GeBiSbSe4, isolated sheet, -1.2% in-plane biaxial strain
functional: DFT-r2SCAN
remark: doubtful
electron affinity (EA): 5.3 eV

hexagonal Na3Sb, under 2 GPa pressure
functional: PET-OMAD-S (machine-learned potential)
volume: 27 A^3/atom
expt.: Na3Sb (P63/mmc) at ambient pressure: volume 29.48 Å³/atom (diffraction)

B2 AlRu in Pm-3m
functional: rSCAN
volume: 13 A^3/atom
expt.: volume 13.39 Å³/atom (diffraction)

Li3AgF4 in R-3m, no. 166
functional: SevenNet-l3i5+D3(BJ) (machine-learned potential)
volume: 10 A^3/atom

ordered Ge0.25Si0.75O2 in Cmmm, no. 65, (001) biaxial strain, ε = -1.6%
functional: DFT-PBE
directional harmonic mean hole mass ⟨1/mh*⟩⁻¹: 1.223 m_e

ZrTa2C3 in P-3m1, no. 164
functional: DFT-r2SCAN
ΔHf: -0.9 eV per atom

Ti3Ge2Si in P6_3/mmc, no. 194
functional: PET-OMAD-S (machine-learned potential)
elastic modulus C44: 99.47 GPa

cubic SrSnO3 in Pm-3m, no. 221
functional: DFT-PBEsol
volume: 13 A^3/atom
expt.: SrSnO3 (Pnma): volume 13.13 Å³/atom (diffraction)

ZrSSe, sheet
functional: DFT-PBE
ionization potential: 5.9 eV

HfWO5 in Pmn2_1, no. 31, under 2.5 GPa pressure
functional: DFT (LDA)
calculated minimum direct energy gap: 0.764 eV

RbGa3 in I-4m2, no. 119
functional: DFT-PBE
volume: 26 A^3/atom

LuZn3PAs2 in P-6m2, no. 187
functional: DFT-PBE
remark: doubtful
directional harmonic mean hole mass ⟨1/mh*⟩⁻¹: 0.154 m_e

NiZnGa4 in C2/m, -0.75% biaxial strain in the (001) plane
functional: DFT (LDA)
D(E) averaged from about 0.2 eV below to about 0.2 eV above EF: 0.319 states/eV per atom

K2ZnZrO4 in F-43m, no. 216
functional: MACE-MPA-0 (machine-learned potential)
remark: without LO-TO splitting
highest optical phonon frequency at Γ: 882 cm⁻¹

HgZn2Sn in F-43m, no. 216, under 2 GPa pressure
functional: PBE+D3(BJ)
remark: doubtful
D(E) averaged from about 0.2 eV below to about 0.2 eV above EF: 0.365 states/eV per atom

Ba2ScTaO6 in P4/mmm, no. 123
functional: PET-OMat-S (machine-learned potential)
GH: 90.84 GPa
Young's modulus (Voigt–Reuss–Hill average): 224.5 GPa
elastic modulus C11: 288.4 GPa
elastic modulus C12: 85.18 GPa
elastic modulus C13: 78.26 GPa
elastic modulus C33: 223.8 GPa

Ga2InN3 in Immm, no. 71
functional: DFT-PBE
GH: 109.1 GPa
Young's modulus (Voigt–Reuss–Hill average): 273.5 GPa
Poisson's ratio (Voigt–Reuss–Hill average): 0.253
longitudinal wave speed cL in a polycrystal: 6.628 km s⁻¹
aggregate shear-wave velocity VS: 3.813 km s⁻¹

pyrochlore-type La2Zr2O7
functional: DFT-HSE06
calculated minimum direct energy gap: 5.561 eV

Cs2Zn3N2S in P6/mmm, no. 191
functional: HSE06@PBE
calculated minimum direct energy gap: 1.011 eV

VO2 in I4_1/amd, no. 141
functional: DFT-r2SCAN
remark: doubtful: it includes the strain energy of another functional's geometry
total energy with respect to the C2/m structure: 52.96 meV atom⁻¹

SrGaGeH in P3m1, no. 156, lattice fixed to that of CaGaGeH
functional: DFT-PBE
mean bond length between the Sr site and its 3 nearest neighbours: 2.429 Å

HfSn4S8Se2 in P3m1
functional: DFT (LDA)
calculated minimum direct energy gap: 0.990 eV

TaGe2 in I4/mmm, +1% uniaxial strain along [100]
functional: DFT-PBEsol
remark: without LO-TO splitting
highest optical phonon frequency at Γ: 227 cm⁻¹

In8Sb5As3 in Pm
functional: DFT-PBE
mean bond length between the Sb site and its 4 nearest neighbours: 2.857 Å

HfZr2Ti3N6 in Cm, no. 8, (001) biaxial strain, ε = -1.5%
functional: DFT-PBEsol
volume: 10 A^3/atom

ordered InTe0.5S0.5 in Fmmm, no. 69
functional: PET-MAD-S 1.6 (machine-learned potential)
volume: 30 A^3/atom

Ba2BiPbS6 in C2/m, no. 12
functional: DFT-PBE
lowest zone-center optical phonon frequency (negative if imaginary): -62.56 cm⁻¹

ordered MgS0.875Se0.125 in P3m1, no. 156, under uniaxial strain of -0.5% in the [1-100] direction
functional: SevenNet-l3i5 (machine-learned potential)
energy difference ΔE with respect to the unstrained lattice: 0.099 meV atom⁻¹
axial stress under uniaxial loading (tensile positive): -0.269 GPa

ordered In0.8Al0.2N in C2/m, no. 12, (001) biaxial strain, ε = -2%
functional: DFT-PBEsol
directional harmonic mean hole mass ⟨1/mh*⟩⁻¹: 0.494 m_e
energy difference ΔE with respect to the unstrained lattice: 11.43 meV atom⁻¹
average of the two in-plane principal stresses (tension taken as positive): -7.881 GPa

LuScN2 in C2/m
functional: DFT-PBE
volume: 12 A^3/atom

HfWO4 in P2_1/c, no. 14, under uniaxial strain of +1% in the [010] direction
functional: DFT (LDA)
volume: 12 A^3/atom

SrCdAsI in Pmm2, no. 25
functional: SevenNet-l3i5+D3(BJ) (machine-learned potential)
remark: doubtful: it relaxed to a cell whose proportions differ from the given one's by over 8%
bulk modulus B0: 23 GPa